Calculated properties

Formula; Space group; Case; Theory; Remark; Calculated least direct gap [eV]; experiment
CdCl2-type CoCl2; R-3m; on the r2SCAN+U+rVV10 structure; G₀W₀@HSE06; -; 5.66; optical gap 3.35 eV (single crystal, charge-transfer absorption edge)
SnGeS3; P21/c; on the r2SCAN+rVV10 structure; hybrid DFT (HSE06); -; 2.34; band gap 2.23 eV
tetragonal InNd4SbS9; P43212; -; r²SCAN+D3; 4f levels left out; 2.57; -
orthorhombic CdSb (cadmium antimonide); Pbca; structure relaxed with r2SCAN+rVV10; G₀W₀@HSE06; -; 0.80; -
α-niobium dioxide; I41/a; -; HSE06+D3; -; 1.59; -
Na2Te; Fm-3m; on the r2SCAN+rVV10 structure; B3LYP; -; 3.37; -
orthorhombic HgYCsSe3; Cmcm; structure relaxed with r2SCAN+rVV10; G₀W₀@HSE06; -; 3.00; band gap 2.54 eV (single crystal, (001) face, single-crystal optical absorption)
paraelectric antimony sulfoiodide; -; structure relaxed with r2SCAN+rVV10; LC-ωPBE; -; 6.65; smallest direct gap 1.88 eV (paraelectric, along c, 298 K, E parallel to c, absorption edge)
olivine-type ZnTm2S4; -; at the r2SCAN geometry; DD-RSH-CAM; 4f levels left out; 3.90; band gap 3.6 eV (olivine type)
β-triniobium octabromide; -; -; PBE0; -; 2.00; optical gap 0.37 eV (layer-dimerized low-temperature phase, single crystal, FTIR transmission spectroscopy)
LBO (LiB3O5); Pna21; -; hybrid DFT (HSE06); -; 8.32; band gap 7.75 eV (298 K, direct)
KH3Se2O6; Pbcn; -; revPBE+D3; -; 4.56; optical gap 4.9 eV (single crystal, 298 K, approximate value, optical absorption edge)